{"compound": "BaYCuSe3", "space_group": "Cmcm", "method": "WC", "cell volume per atom [Å3/atom]": 25}
{"compound": "HfGe", "space_group": "Pnma", "method": "AM05", "cell volume per atom [Å3/atom]": 18}
{"compound": "CuTlO2", "space_group": "R-3m, No. 166", "method": "LDA", "cell volume per atom [Å3/atom]": 15}
{"compound": "AlYZn4", "space_group": "P6/mmm", "method": "HSE06", "cell volume per atom [Å3/atom]": 18}
{"compound": "LiAgIn2Se3Te", "space_group": "P1, No. 1", "method": "r2SCAN", "cell volume per atom [Å3/atom]": 29}
{"compound": "Ca3Bi2", "space_group": "P-3m1, No. 164", "method": "PBEsol", "cell volume per atom [Å3/atom]": 34}
{"compound": "CaY2Pt2Au", "space_group": "I4mm, No. 107", "method": "PET-MAD-S 1.6 (machine-learned potential)", "cell volume per atom [Å3/atom]": 22}
{"compound": "SiC", "space_group": "Cmmm, No. 65", "system": "external pressure of 2 GPa", "measured": "SiC (R3m) at ambient pressure: volume = 10.33 Å³/atom (diffraction)", "method": "LDA", "cell volume per atom [Å3/atom]": 14}
{"compound": "GaAl2As3", "space_group": "I-4m2", "system": "at 1 GPa", "method": "vdW-DF2", "cell volume per atom [Å3/atom]": 25}
{"compound": "ordered Cd0.2Zn0.8Se", "space_group": "R3m, No. 160", "system": "(0001) biaxial strain, ε = -1.5%", "method": "PET-MAD-S 1.6 (machine-learned potential)", "cell volume per atom [Å3/atom]": 23}
{"compound": "V3Cu2", "space_group": "I4/mmm, No. 139", "system": "external pressure of 9 GPa", "method": "vdW-DF3-opt1", "cell volume per atom [Å3/atom]": 12}
{"compound": "Au2Zn4GeSi", "space_group": "P-6m2, No. 187", "method": "HSE06", "cell volume per atom [Å3/atom]": 17}
{"compound": "NaAg4Br5", "space_group": "I4/mmm", "system": "+0.8% biaxial strain in the (001) plane", "method": "MACE-MPA-0 (machine-learned potential)", "cell volume per atom [Å3/atom]": 26}
{"compound": "NiPtAl2", "space_group": "P4/mmm, No. 123", "system": "+1.6% uniaxial deformation along [001]", "method": "SevenNet-l3i5 (machine-learned potential)", "remark": "doubtful: it relaxed to a cell whose proportions differ from the given one's by over 8%", "cell volume per atom [Å3/atom]": 14}
{"compound": "BaMgAsH", "space_group": "P4/nmm, No. 129", "method": "r2SCAN", "cell volume per atom [Å3/atom]": 23}
{"compound": "ordered Mg0.5Hg0.5Se", "space_group": "Pmn2_1, No. 31", "method": "LDA", "cell volume per atom [Å3/atom]": 24}
{"compound": "HfTi2SiO8", "space_group": "Cmm2, No. 35", "system": "external pressure of 4.5 GPa", "method": "r²SCAN+D3(BJ)-ATM", "cell volume per atom [Å3/atom]": 10}
{"compound": "Sc3SeO2", "space_group": "Immm, No. 71", "method": "HSE06", "cell volume per atom [Å3/atom]": 14}
{"compound": "LaRuNiP2", "space_group": "I-4m2", "method": "r²SCAN-L", "cell volume per atom [Å3/atom]": 17}
{"compound": "Sn2NbTe2", "space_group": "I4/mmm, No. 139", "method": "rVV10", "cell volume per atom [Å3/atom]": 27}
{"compound": "ordered Ge0.125Si0.875", "space_group": "I-42m, No. 121", "system": "(001) biaxial strain, ε = +3%", "method": "LDA", "cell volume per atom [Å3/atom]": 21}
{"compound": "Cu3Ge", "space_group": "I4/mmm, No. 139", "method": "r²SCAN+SOC", "cell volume per atom [Å3/atom]": 12}
{"compound": "Hf2Ta2C3", "space_group": "I4/mmm, No. 139", "method": "PBEsol", "cell volume per atom [Å3/atom]": 13}
{"compound": "Mg2C3", "space_group": "C2/m", "method": "r²SCAN+rVV10", "cell volume per atom [Å3/atom]": 11}
{"compound": "Pb3CdSe4", "space_group": "R-3m, No. 166", "method": "GFN1-xTB (tight binding)", "cell volume per atom [Å3/atom]": 26}
{"compound": "Ti2Ni2Pd", "space_group": "C2/m", "method": "PET-OMat-S (machine-learned potential)", "cell volume per atom [Å3/atom]": 14}
{"compound": "ScAl2CNO", "space_group": "R-3m", "method": "SevenNet-l3i5+D3(BJ) (machine-learned potential)", "cell volume per atom [Å3/atom]": 11}
{"compound": "ScLu2AlO6", "space_group": "C2/m, No. 12", "method": "HSE06", "cell volume per atom [Å3/atom]": 11}
{"compound": "rutile SnO2", "space_group": "P4_2/mnm, No. 136", "system": "(100) biaxial strain, ε = -0.75%", "measured": "unstrained SnO2 (P42/mnm): volume = 11.97 Å³/atom (diffraction)", "method": "PET-MAD-S 1.6 (machine-learned potential)", "cell volume per atom [Å3/atom]": 12}
{"compound": "Ba2CaSeO6", "space_group": "Fm-3m", "method": "r²SCAN+D4", "cell volume per atom [Å3/atom]": 14}
{"compound": "BiGaF6", "space_group": "R-3, No. 148", "method": "LDA", "remark": "doubtful: it relaxed to a cell whose proportions differ from the given one's by over 8%", "cell volume per atom [Å3/atom]": 13}
{"compound": "Sc3CoPt2", "space_group": "P4/mmm, No. 123", "method": "PBEsol", "cell volume per atom [Å3/atom]": 16}